Computed values

Mn6ZnSn (space group Pm, no. 6), at a pressure of 2 GPa by GGA-PBEsol -> lattice constant a 5.237 Å, b-axis length 4.167 Å, lattice parameter c 5.278 Å, volumetric mass density 8.529 g/cm^3, avg. NN distance rNN 2.461 Å, shortest Zn–X distance (X in the first shell) 2.560 Å
InC4S2F2 (space group P-1, no. 2) by rev-vdW-DF2 -> volumetric mass density 3.226 g/cm^3, avg. NN distance rNN 1.597 Å, lattice constant a 4.736 Å, b-axis length 6.537 Å, lattice parameter c 9.422 Å, S-site bond distance averaged over the first neighbor shell 1.756 Å
SrTiSb2O8 (space group C2/c, no. 15) by r²SCAN -> avg. NN distance at the Sb site (4 neighbors) 1.884 Å
ScBN2 (space group R3m, no. 160) by HSE -> cell volume per atom 10 Å3/atom
ScZrNi4Al2 (space group P-6m2, no. 187) by TM -> enthalpy of formation -0.6 eV per atom
CsNaHgBi (space group R3m, no. 160) by HSE (remark: doubtful: it includes the strain energy of another functional's geometry) -> enthalpy of formation -0.3 eV per atom
TiPtRu2 (space group P21/m) by PET-OMat-S (machine-learned potential) -> lowest optical phonon frequency at Γ (imaginary shown as negative) 97.85 cm⁻¹
La3Rh4Si4 (space group Immm, no. 71) by PET-OMAD-S (machine-learned potential) -> Voigt–Reuss–Hill shear modulus 38.70 GPa, isotropic Young's modulus in the Voigt–Reuss–Hill (VRH) scheme 105.1 GPa, Poisson's ratio (Hill) 0.357, isotropic aggregate VP 4.821 km s⁻¹, polycrystalline transverse sound velocity 2.272 km s⁻¹, elastic-constant Debye temperature TD 285.6 K
Cr2Se3 (space group P-31c, no. 163) by GGA-PBEsol -> magnetic moment 1.2 μ_B/atom
K2CdSiTe4 (space group Fmm2, no. 42), (010) plane strained biaxially by +0.75% by r²SCAN -> computed band gap 0.9 eV
PtC (space group R-3m, no. 166) by rev-vdW-DF2 -> computed band gap 0.0 eV
Ti2Mn3Al (space group Cmmm, no. 65) by GGA-PBEsol -> magnetic moment 0.6 μ_B/atom
AlGaB4 (space group Fmm2, no. 42) by HSE -> computed band gap 0.0 eV
USb2 (space group P4/nmm) by GGA-PBEsol -> enthalpy of formation -0.2 eV per atom [measured: formation enthalpy -41.5 kcal/mol (298.15 K)]
Y2NiZn (space group P21/m, no. 11), [001] axis strained uniaxially by -1.6% by GGA-PBEsol -> density of states N(E) averaged over approximately EF ± 0.2 eV 0.814 states/eV per atom, strain energy 0.533 meV per atom, σ (uniaxial, tension positive) -0.473 GPa
UCu2Ge2 (space group I4/mmm, no. 139) by GGA-PBEsol -> cell volume per atom 16 Å3/atom
A15 V3Sn, (111) plane strained biaxially by -0.5% by WC (remark: doubtful: the average over energy may be far from the value at the Fermi level itself, and can even change the other way) -> density of states N(E) averaged over approximately EF ± 0.2 eV 1.604 states/eV per atom
VIrRhCo (space group Pmmm), at 4 GPa by LDA -> density of states N(E) averaged over approximately EF ± 0.2 eV 0.599 states/eV per atom, avg. Fermi velocity vF 4.277 10⁵ m/s
kotulskite (PdTe), shear strain of +0.75% between the [1-100] and [0001] directions by SevenNet-0 (machine-learned potential) -> lowest optical phonon frequency at Γ (imaginary shown as negative) 47.91 cm⁻¹
MgPb2Zn3Te6 (space group P3m1, no. 156), fixed MgHg2Zn3Te6 cell by HSE -> avg. NN distance rNN 2.687 Å, avg. NN distance at the Pb site (4 neighbors) 3.011 Å
RaHg2P2 (space group P-3m1, no. 164) by WC -> density of states N(E) averaged over approximately EF ± 0.2 eV 0.074 states/eV per atom
argutite (GeO2) by SevenNet-l3i5 (machine-learned potential) -> cell volume per atom 10 Å3/atom [measured: volume 9.21 Å³/atom (diffraction)]
wurtzite InAs (space group P63mc) by r²SCAN (remark: doubtful: the gap is so narrow that the bands may be crossed or inverted) -> computed band gap 0.1 eV [measured: InAs (wurtzite, P63mc): band gap 0.48 eV (nanostructure, 10 K, polarized photocurrent spectroscopy)]
Sr2ZrHfO6 (space group P21/c) by SevenNet-0 (machine-learned potential) -> bulk modulus B 154 GPa
CdCr2GeO6 (space group R3, no. 146), fixed CdCr2SnO6 cell by GGA-PBEsol -> elastic constant C44 74.78 GPa, maximum site-projected spin moment 2.619 Bohr magnetons, Poisson's ratio (Hill) 0.284, isotropic aggregate VP 6.626 km s⁻¹, polycrystalline transverse sound velocity 3.639 km s⁻¹, elastic-constant Debye temperature TD 544.7 K
Li3SbTe4 (space group Cmmm, no. 65) by HSE -> computed band gap 0.0 eV
CaHfN2O8 (space group P-3), on the lattice of SrHfN2O8 by HSE -> computed band gap 5.7 eV
Fe5RhPt2 (space group I4/mmm, no. 139) by GGA-PBEsol -> lattice constant a 5.267 Å, lattice parameter c 7.315 Å, volumetric mass density 12.64 g/cm^3, avg. NN distance rNN 2.610 Å, shortest Fe–X distance (X in the first shell) 2.610 Å, longest Fe–neighbour distance in the first coordination sphere 2.633 Å
AgAlS2 (space group Amm2, no. 38) by SOGGA -> density of states N(E) averaged over approximately EF ± 0.4 eV 0.115 states/eV per atom
MoAgPt (space group Cmmm, no. 65) by BEEF-vdW -> cell volume per atom 16 Å3/atom
Mn4FeRu3Ni4Ga4 (space group P-43m, no. 215), [111] axis strained uniaxially by -0.75% by GGA-PBEsol -> magnetic moment 1.0 μ_B/atom
AgAlPbTe4 (space group I-4) by r²SCAN -> computed band gap 0.0 eV